First-principles data

M06-SX gives Al$_{3}$NAs$_{2}$ [#119] ([110] axis strained uniaxially by +0.75%) a calculated band gap of 1.22 eV.

rMS-RPBEl predicts that orthorhombic OsB$_{2}$ [#59] (P = 6 GPa) has a calculated band gap of 0.00 eV. In experiments on OsB2 (orthorhombic, Pmmn) at ambient pressure, the band gap is 0 eV (metallic, no gap).

DFT-HSE06 gives Sr$_{2}$CuO$_{2}$Se [#123] a calculated band gap of 0.00 eV.

TASK gives La$_{4}$N$_{2}$S$_{3}$ [#15] ([010] axis strained uniaxially by -1.5%) a calculated band gap of 2.79 eV.